Na<sub>3</sub>BO<sub>3</sub> (space group Cmc2<sub>1</sub>) / r²SCAN / cell volume per atom 12 Å3/atom; vs observed: Na3BO3 (P21/c): volume = 12.18 Å³/atom (diffraction)
CuRe<sub>2</sub>O<sub>8</sub> (space group C2/m) / HSE / calculated energy band gap 4.1 eV